Simulation summary

- Ti3Sn12OsO32 in Fmmm: r2SCANh (remark: the magnetic order is undecided) net spin moment 0.04 μB/atom
- TaBC in Cmcm: r2SCAN net spin moment 0.00 μB/atom
- Nb<sub>11</sub>VSi<sub>11</sub>B in Imm2, no. 44: r2SCAN density ρ 6.49 g/cm³, ΔE vs. competing phases 86 meV per atom, energy of cohesion 6.11 eV per atom, DOS(E<sub>F</sub>) 0.51 per eV per atom
- SmPd2Pb in P63/mmc, (11-20) surface: r2SCAN E<sub>vac</sub> − E<sub>F</sub> 3.94 eV
- BiSbTe in Pnma, no. 62: r2SCAN+rVV10 elastic shear modulus 18 GPa, elastic modulus (E) 45 GPa
- scheelite-type YVO<sub>4</sub>: HSE06 theoretical smallest direct band-gap energy E<sub>g</sub>,dir 4.40 eV [measured: YVO4 (I41/amd): band gap 3.5 eV (host of activated phosphor)]
- NpB6O12 in R-3: r2SCAN+rVV10 density ρ 3.92 g/cm³, ΔE vs. competing phases 83 meV per atom, energy of cohesion 6.63 eV per atom
- Pd<sub>13</sub>Tl<sub>3</sub> in Amm2, no. 38, (111) face: RPBE hydrogen adsorption energy calculated with the RPBE functional -0.49 eV, RPBE adsorption energy of OH 0.68 eV, RPBE adsorption energy of H relative to that of OH -1.17 eV
- GdAg<sub>16</sub>Al<sub>7</sub>B<sub>8</sub>O<sub>32</sub> in I-4, no. 82: r2SCAN density ρ 6.22 g/cm³, ΔE vs. competing phases 107 meV per atom, energy of cohesion 5.22 eV per atom
- LiBa<sub>24</sub>Sb<sub>6</sub>I<sub>29</sub> in C2/m, no. 12, (100) face: r2SCAN ionization energy 3.03 eV
- Cu<sub>2</sub>TiO<sub>3</sub> in Fd-3m, no. 227, (211) face: r2SCAN E<sub>surf</sub> 0.74 J m-2
- Al(IO3)3 in P63: r2SCAN elastic shear modulus 24 GPa, elastic modulus (E) 61 GPa
- Gd2O2(SO4) in C2/c: r2SCAN density ρ 6.69 g/cm³, ΔE vs. competing phases -84 meV per atom, energy of cohesion 6.00 eV per atom
- Ba<sub>2</sub>HoBiO<sub>6</sub> in R-3, no. 148: r2SCAN ΔH<sub>f</sub> -2.70 eV per atom
- Pd<sub>6</sub>Zn<sub>2</sub>B in I4/m, no. 87: r2SCAN elastic shear modulus 43 GPa, elastic modulus (E) 119 GPa
- CsTaTeO6 in Imma, neutral O vacancy: r2SCAN with the RPA's correction O vacancy formation energy with RPA correction 2.66 eV
- AlMo<sub>3</sub>Si<sub>2</sub>ON<sub>8</sub>H<sub>3</sub> in Cm, no. 8: r2SCAN+rVV10 bulk modulus 144 GPa
- CaY<sub>2</sub>HfTe<sub>6</sub> in C2/m, no. 12: HSE06 theoretical smallest direct band-gap energy E<sub>g</sub>,dir 2.09 eV, theoretical band gap with SOC 1.05 eV
- Si<sub>5</sub>O<sub>9</sub>Te in P2<sub>1</sub>, no. 4: r2SCAN density ρ 2.80 g/cm³, ΔE vs. competing phases 44 meV per atom, energy of cohesion 6.10 eV per atom
- lautite (CuAsS) in Pnma, no. 62, (011) face: r2SCAN E<sub>vac</sub> − E<sub>F</sub> 5.08 eV
- AlSiCN in P3m1: r2SCAN elastic shear modulus 157 GPa, elastic modulus (E) 380 GPa
- CuGa<sub>2</sub>O<sub>2</sub>(PO<sub>4</sub>) in C2/c, no. 15, (010) face: r2SCAN E<sub>surf</sub> 0.58 J m-2
- B<sub>3</sub>AsO<sub>6</sub> in P2<sub>1</sub>3, no. 198: r2SCAN+rVV10 density ρ 2.02 g/cm³, ΔE vs. competing phases 87 meV per atom, energy of cohesion 6.08 eV per atom
- RaSnO<sub>3</sub> in P6<sub>3</sub>/mmc, no. 194: r2SCAN elastic shear modulus 62 GPa, elastic modulus (E) 158 GPa
- VMo<sub>7</sub> in P4/mmm, no. 123: r2SCAN density ρ 9.78 g/cm³, ΔE vs. competing phases 1 meV per atom, energy of cohesion 5.55 eV per atom, DOS(E<sub>F</sub>) 0.48 per eV per atom
- LiEuAs in Pnma: r2SCAN average volume per atom 21.9 Å³/atom
- ilmenite-type ZnSiO<sub>3</sub>: HSE06+D3 average volume per atom 8.8 Å³/atom [measured: ZnSiO3 (C2/c): volume 11.05 Å³/atom (diffraction)]
- CsMgF<sub>3</sub> in Pm-3m, no. 221: r2SCAN average volume per atom 14.8 Å³/atom
- Li<sub>11</sub>CuMo<sub>6</sub>O<sub>24</sub> in P1, no. 1: HSE06 theoretical smallest direct band-gap energy E<sub>g</sub>,dir 4.24 eV, theoretical band gap with SOC 4.21 eV, density ρ 3.14 g/cm³, ΔE vs. competing phases 35 meV per atom
- Ta<sub>8</sub>MoN<sub>9</sub> in R3m, no. 160: r2SCAN ΔH<sub>f</sub> -1.24 eV per atom
- ZrAl<sub>2</sub>Ge in Pmma, no. 51: r2SCAN elastic shear modulus 55 GPa, elastic modulus (E) 141 GPa
- calcite-type InBO3 in R-3c, interstitial H: the study of a defect in DD-RSH-CAM (with r2SCAN's lattice and size correction) DD-RSH-CAM donor level of H<sub>i</sub> below the conduction band minimum 0.91 eV, DD-RSH-CAM acceptor transition level of the defect relative to the valence band maximum 5.42 eV, depth of the deepest CTL from the closest band edge (DD-RSH-CAM functional) 0.91 eV, H⁺ interstitial formation energy for E<sub>F</sub> at the top of the valence band (DD-RSH-CAM, chemical potential set by H<sub>2</sub> gas) -3.04 eV